DFT results

Within r2SCAN meta-GGA, AlMoIrRh (Pmmm) is found to have a cell volume per atom of 14 Å³/atom.
Within r²SCAN+D4, C₄H₁₀N₂O₂ (Pnma) is found to have a cell volume per atom of 9 Å³/atom. Experimentally, it has a volume of 10.03 Å³/atom (293 K, diffraction).
Ba₂Bi₂O₅ (P2₁/c) was studied in PBEsol0, where its theoretical bandgap equals 3.6 eV.
Within MACE-MPA-0 (machine-learned potential), CaZnCdTeO₆ (R3) is found to have a cell volume per atom of 13 Å³/atom.